Computed values

ordered SnS<sub>1.75</sub>Se<sub>0.25</sub> in R3m, biaxial ε<sub>∥</sub> = +3.6%, (0001) plane
functional: PBEsol
hole eff. mass (directional harmonic avg.): 0.740 mₑ
strain-induced change in total energy: 15.70 meV atom⁻¹
average in-plane normal stress (+ tensile, − compressive): 2.826 GPa

TiTaN2 in R-3m
functional: MACE-MPA-0 (machine-learned potential)
incompressibility: 270 GPa

ordered Si<sub>0.5</sub>Ge<sub>0.25</sub>Sn<sub>0.25</sub> in Pmm2, biaxial ε<sub>∥</sub> = -1.6%, (001) plane
functional: PBE
longest Ge–X distance (X = first-shell neighbor): 2.616 Å
lattice strain perpendicular to the (001) planes: 1.213 %

Ti<sub>2</sub>TaNbAl<sub>12</sub> in Pmmm, uniaxial [100] strain of +1%
functional: PBEsol
mean density of states in a window of roughly ±0.4 eV centred on E<sub>F</sub>: 0.312 states/eV per atom
strain-induced change in total energy: 0.900 meV atom⁻¹
uniaxial stress σ (positive in tension): 1.870 GPa

lutetium fluoride in P-3m1, biaxially strained by +2.4% in the (0001) plane, cell otherwise fixed
functional: PBE
conduction-band effective mass: 0.52 mₑ

ScCu<sub>3</sub>In<sub>2</sub>O<sub>6</sub> in C2/m, uniaxial [100] strain of -1.5%
functional: PBE
strain-induced change in total energy: 1.795 meV atom⁻¹
uniaxial stress σ (positive in tension): -2.650 GPa

GeSi<sub>5</sub> in P31m, in the unit cell of SnSi<sub>5</sub>
functional: HSE03
theoretical VBM–CBM gap: 0.95 eV

GdIn in Pm-3m
functional: r²SCAN
average Fermi velocity: 5.200 10⁵ m/s
maximum spin magnetic moment on a single atom: 6.968 μB

ordered Si<sub>0.5</sub>Sn<sub>0.5</sub> in C2/c, biaxial ε<sub>∥</sub> = -0.5%, (001) plane
functional: r²SCAN
theoretical VBM–CBM gap: 0.46 eV

Ge2CO2 in I-4m2
functional: PBE+D3
single-crystal elastic constant C13: 36.49 GPa
single-crystal elastic constant C33: 66.06 GPa
single-crystal elastic constant C44: 31.20 GPa

InMnO<sub>3</sub> in P6<sub>3</sub>/mmc, (0001)-layered antiferromagnetic order
functional: LDA+U
mean density of states in a window of roughly ±0.2 eV centred on E<sub>F</sub>: 0.074 states/eV per atom
maximum spin magnetic moment on a single atom: 3.815 μB
measured: InMnO3 (hexagonal manganite, P63cm): ordered moment 3.25 μB (for Mn, 1.5 K, neutron powder diffraction)

Pb<sub>4</sub>SSe<sub>2</sub>Te in Pmm2
functional: WC
remark: without LO-TO splitting
maximum zone-center phonon frequency (no LO-TO splitting): 174 1/cm